First-principles data

At the r²SCAN level, the lutetium scandium carbide LuScC in R3, no. 146 shows an energy of formation of -0.47 eV/atom.
According to HSEsol, Cs7LiPt4Br8Cl16 in Cmm2 has an energy of formation of -1.31 eV/atom.
According to r²SCAN, the Na-Hf-Pd compound NaHfPd6 in P4/mmm, no. 123 has an energy of formation of -0.49 eV/atom.
At the r²SCAN level, the nickel zinc nitride Ni26Zn8N9 in Amm2, no. 38 shows an energy of formation of -0.13 eV/atom.
At the r²SCAN level, the Hf-Pt-Ga compound HfPt5Ga2 in I4/mmm, no. 139 shows an energy of formation of -0.86 eV/atom.
As measured, Bi2O3 (monoclinic, P21/c) has a formation enthalpy of -574 kJ/mol (298 K). According to r2SCAN+D4, the bismuth oxide Bi2O3 in C2/m, no. 12 has an energy of formation of -1.30 eV/atom.
At the r2SCAN+D4 level, LiAl2SbTe2 in I-4m2 shows an energy of formation of -0.62 eV/atom.
At the LDA level, the lutetium tungsten nitride LuWN3 in C2/c, no. 15 shows an energy of formation of -1.23 eV/atom.
At the r²SCAN level, Al15 C32 Hf1 Lu20 Pa3 Zr1 in Cm, no. 8 shows an energy of formation of -0.56 eV/atom.
At the r2SCAN+U level, the lithium iron vanadium oxide LiFeVO4 in Cmcm, no. 63 shows an energy of formation of -2.21 eV/atom.
According to r2SCAN+rVV10, TiSi31C32 in P-43m has an energy of formation of -0.31 eV/atom.
As measured, TlCu2Se2 (I4/mmm) has a formation enthalpy of -118.6 kJ/mol (298 K, EMF of cells with a Cu+ solid electrolyte). At the r²SCAN level, the thallium copper selenide TlCu2Se2 in I4/mmm, no. 139 shows an energy of formation of -0.32 eV/atom.
Experiment gives BaO (Fm-3m) a formation enthalpy of -2.895 eV/atom (298 K). At the r²SCAN level, B8 BaO shows an energy of formation of -2.74 eV/atom.
According to r²SCAN, CeTh6HfO16 in Cm (no spin) has an energy of formation of -4.04 eV/atom.
According to PBEsol, the barium silver aluminum silicide BaAgAl4Si2 in R-3m, no. 166 has an energy of formation of -0.20 eV/atom.
According to HSEsol, LiZnGa3As4 in P-42m has an energy of formation of -0.45 eV/atom.